First-principles data

1. Cs3Bi (P63/mmc): PBE formation energy -0.45 eV/atom
2. monoclinic In₄Al₂Sb₂PN₃ (Pm, No. 6): PBEsol formation energy -0.19 eV/atom
3. rhombohedral GdScTe₂ (R3̄m, No. 166): SevenNet-0 (machine-learned potential) formation energy -1.32 eV/atom
4. orthorhombic SrPbO₃ (Imma, No. 74): vdW-DF-cx (remark: doubtful: it includes the strain energy of another functional's geometry) formation energy -1.88 eV/atom; vs experiment: SrPbO3 (Pnma): formation enthalpy = -949.4 kJ/mol (powder, 298.15 K, isoperibol solution calorimetry in 6M HCl)
5. 3C-SiC: PBE+D3 formation energy -0.27 eV/atom; vs experiment: formation enthalpy = -65.3 kJ/mol (β, cubic, 298 K)
6. monoclinic TaNb₂N₃ (P2/m, No. 10): PET-OMat-S (machine-learned potential) formation energy -0.92 eV/atom
7. orthorhombic Sc₂AlInN₄ (Pmm2, No. 25): PBEsol formation energy -1.23 eV/atom
8. Ti3TlN (Pm-3m): PBE formation energy -0.76 eV/atom
9. orthorhombic Mg₃HgSe₂Te₂ (Pmmm, No. 47): r2SCAN formation energy -0.85 eV/atom
10. orthorhombic BaPbSn₂O₆ (Amm2, No. 38): PBE formation energy -1.76 eV/atom
11. LuAlO3 (Cm): MACE-MPA-0 (machine-learned potential) formation energy -3.31 eV/atom
12. monoclinic ScGaO₃ (C2/m, No. 12): MACE-MPA-0 (machine-learned potential) formation energy -2.88 eV/atom
13. orthorhombic Sn₂ZrTiO₆ (Pmm2, No. 25): r2SCAN formation energy -2.56 eV/atom
14. orthorhombic Ir₃Ni₂Ge₂Si₃ (Cmmm, No. 65): PBE+D3(BJ) formation energy -0.34 eV/atom
15. rhombohedral CuHV₂O₆ (R3, No. 146): PBEsol formation energy -1.75 eV/atom
16. rhombohedral NaLiTa₂O₆ (R3, No. 146): SevenNet-l3i5 (machine-learned potential) formation energy -2.65 eV/atom